Calculations on LaSb2FeO6 (R3) with PET-OMat-S (machine-learned potential) (remark: doubtful: it relaxed to a cell whose proportions differ from the given one's by over 8%) yield a bulk modulus of 61 GPa.
Calculations on L12 LaPb3 (Pm-3m) with PBEsol yield a volume of 30 Å³/atom. Measurements on it find a volume of 30.16 Å³/atom (diffraction).
With PBE, we obtain for ZnS (P3m1) a volume of 20 Å³/atom. As measured, ZnS (10-layer polytype, P63mc) has a volume of 19.76 Å³/atom (diffraction).
With PBE, we obtain for a 2D sheet of CdFeBr4 a density of states at the Fermi level of 0.759 states/eV per atom, a spin polarisation near the Fermi level of -100 % and a largest spin moment on one atom of 3.464 μB.
With PBE, we obtain for Pb2TiNbO6 (P4/mmm) (at 10 GPa) a calculated band gap of 0.0 eV.
With PBE+D3(BJ), we obtain for In3GaTe2Se2 (P3m1) a shear modulus (Hill average) of 14.80 GPa, a Young's modulus (Hill average) of 37.27 GPa, an elastic constant C11 of 60.98 GPa, an elastic constant C12 of 19.19 GPa and an elastic constant C13 of 12.50 GPa.
Calculations on Mg2SnS4 (Pnma) (+2.4% uniaxial strain along [010]) with MACE-MPA-0 (machine-learned potential) yield a volume of 22 Å³/atom.
Calculations on Pb3ZrTi2O9 (Pmm2) (+2% biaxial strain in the (001) plane) with r2SCAN yield a longest distance from O to its first shell of neighbours of 2.161 Å.
With LAK, we obtain for ordered PbS0.5Se0.5 (P4/mmm) a volume of 30 Å³/atom.
Calculations on MnGe3Se3Te (P4/mmm) with MACE-MPA-0 (machine-learned potential) (remark: not the ground state) yield a shear modulus (Hill average) of 33.15 GPa, a Young's modulus (Hill average) of 84.27 GPa, an elastic constant C11 of 140.1 GPa, an elastic constant C12 of 19.03 GPa, an elastic constant C13 of 22.21 GPa and an elastic constant C33 of 145.2 GPa.
With r2SCAN+rVV10, we obtain for B1 MgO a density of 3.648 g/cm³, a mean distance to the nearest neighbour of 2.093 Å, a lattice constant a of 4.187 Å and a mean distance from the Mg site to its 4 nearest neighbours of 2.093 Å. In the lab, MgO (Fm-3m) shows a density of 3.584 g/cm³ (X-ray diffraction) and a = 4.2 Å (periclase, fully sintered).
Calculations on CsSe2O6 (Fd-3m) with MACE-MPA-0 (machine-learned potential) yield a bulk modulus of 99 GPa.